In2BAlSb4 [P1] | DFT-PBEsol | atomic volume: 28.7 A^3/atom
AlSb [F-43m] | PBE+D3(BJ) | atomic volume: 29.5 A^3/atom [lab value: volume 28.86 Å³/atom (diffraction)]
AuCuIn2O4 [C2/m] | PET-OMat-S+D3(BJ) (machine-learned potential) | atomic volume: 14.4 A^3/atom
In2PSb [R3m] | DFT-PBEsol | atomic volume: 29.9 A^3/atom